Computed values

fergusonite LaNbO4 by hybrid DFT (HSE06) => theoretical minimum vertical gap between the valence and conduction bands 5.43 eV [measured: band gap = 4.35 eV (monoclinic fergusonite, powder, UV-vis diffuse reflectance)]
GaAlSeS2 (space group P-3m1) by hybrid DFT (HSE06) => theoretical minimum vertical gap between the valence and conduction bands 2.77 eV
trigonal MgBr2 (magnesium bromide) (space group P-3m1, No. 164) by hybrid DFT (HSE06) => theoretical minimum vertical gap between the valence and conduction bands 5.58 eV [measured: band gap = 8.2 eV]
Cs2Zn5O6 (space group F222) by r2SCAN+rVV10 => theoretical minimum vertical gap between the valence and conduction bands 2.21 eV
triclinic LiPbP3O9 (space group P-1, No. 2) by hybrid DFT (HSE06) => theoretical minimum vertical gap between the valence and conduction bands 6.39 eV, mass per unit volume 4.08 g/cm^3
hexagonal Bi2Si3O9 (space group P63/m, No. 176) by DFT (r2SCAN) => theoretical minimum vertical gap between the valence and conduction bands 4.30 eV
rhombohedral Ca2CuO2Cl (space group R-3m, No. 166) by hybrid DFT (HSE06) => theoretical minimum vertical gap between the valence and conduction bands 4.28 eV
NbO2Br (space group P4mm) by hybrid DFT (HSE06) => theoretical minimum vertical gap between the valence and conduction bands 2.80 eV
orthorhombic Na2HgCl4 (sodium mercury chloride) (space group Pbam, No. 55) by hybrid DFT (HSE06) => theoretical minimum vertical gap between the valence and conduction bands 3.66 eV
cubic perovskite CsSrBr3 by hybrid DFT (HSE06) => theoretical minimum vertical gap between the valence and conduction bands 5.61 eV
monoclinic Ag3Mg2TaO6 (silver magnesium tantalum oxide) (space group C2/m, No. 12) by hybrid DFT (HSE06) => theoretical minimum vertical gap between the valence and conduction bands 2.93 eV
trigonal BeAl2O4 (beryllium aluminum oxide) (space group P-3m1, No. 164) by hybrid DFT (HSE06) => theoretical minimum vertical gap between the valence and conduction bands 8.36 eV [measured: BeAl2O4 (Pnma): band gap = 9.0 eV (approximate value)]
monoclinic Tl2Tc3Se6 (thallium technetium selenide) (space group C2/c, No. 15) by hybrid DFT (HSE06) => theoretical minimum vertical gap between the valence and conduction bands 1.54 eV
tetragonal LuBi2O4I (space group P4/mmm, No. 123) by hybrid DFT (HSE06) => theoretical minimum vertical gap between the valence and conduction bands 2.74 eV
BiCuW2O8 (space group P-1) by hybrid DFT (HSE06) => theoretical minimum vertical gap between the valence and conduction bands 2.38 eV [measured: smallest direct gap = 1.95 eV (triclinic, powder, UV-vis absorption)]
pseudowollastonite (CaSiO3) (space group C2/c) by hybrid DFT (HSE06) => theoretical minimum vertical gap between the valence and conduction bands 6.54 eV
rutile TiO2 (space group P42/mnm, No. 136) by hybrid DFT (HSE06) => theoretical minimum vertical gap between the valence and conduction bands 3.38 eV [measured: smallest direct gap = 3.2 eV (rutile)]
orthorhombic RbCdCl3 (rubidium cadmium chloride) (space group Pnma, No. 62) by DFT (r2SCAN) => theoretical minimum vertical gap between the valence and conduction bands 4.40 eV
CaMg2F6 (space group Pnma) by hybrid DFT (HSE06) => theoretical minimum vertical gap between the valence and conduction bands 9.52 eV, mass per unit volume 3.12 g/cm^3
tetragonal Pb3Br2F4 (space group I4/mmm, No. 139) by hybrid DFT (HSE06) => theoretical minimum vertical gap between the valence and conduction bands 4.02 eV
orthorhombic AlPO4 (space group Cmcm, No. 63) by hybrid DFT (HSE06) => theoretical minimum vertical gap between the valence and conduction bands 7.37 eV
orthorhombic Rb2ZrO3 (rubidium zirconium oxide) (space group Cmc21, No. 36) by DFT (r2SCAN) => theoretical minimum vertical gap between the valence and conduction bands 4.30 eV
tetragonal ThSiO4 (space group I41/amd, No. 141) by hybrid DFT (HSE06) => theoretical minimum vertical gap between the valence and conduction bands 7.00 eV
BiTe3 (space group C2) by r2SCAN+rVV10 => theoretical minimum vertical gap between the valence and conduction bands 0.37 eV
orthorhombic AlVO4 (aluminum vanadium oxide) (space group Cmcm, No. 63) by hybrid DFT (HSE06) => theoretical minimum vertical gap between the valence and conduction bands 4.76 eV
tetragonal Cd2SnS4 (cadmium tin sulfide) (space group I-4, No. 82) by HSE06+D3 => theoretical minimum vertical gap between the valence and conduction bands 2.46 eV, mass per unit volume 4.59 g/cm^3, formation energy with respect to competing phases 42 meV/atom
monoclinic Pb6I3Br11 (space group C2/m, No. 12) by hybrid DFT (HSE06) => theoretical minimum vertical gap between the valence and conduction bands 2.46 eV
rhombohedral Au3RhCl6 (gold rhodium chloride) (space group R-3, No. 148) by hybrid DFT (HSE06) => theoretical minimum vertical gap between the valence and conduction bands 2.21 eV
orthorhombic Tl2CuPS4 (space group C222, No. 21) by hybrid DFT (HSE06) => theoretical minimum vertical gap between the valence and conduction bands 1.73 eV
orthorhombic Ge2ON2 (space group Cmc21, No. 36) by hybrid DFT (HSE06) => theoretical minimum vertical gap between the valence and conduction bands 4.53 eV, mass per unit volume 4.52 g/cm^3, formation energy with respect to competing phases -17 meV/atom
Ruddlesden–Popper Cs3Cd2Cl7 by HSE06+D3 => theoretical minimum vertical gap between the valence and conduction bands 4.43 eV, mass per unit volume 3.92 g/cm^3, formation energy with respect to competing phases -1 meV/atom
NaH (space group Fm-3m) by hybrid DFT (HSE06) => theoretical minimum vertical gap between the valence and conduction bands 5.81 eV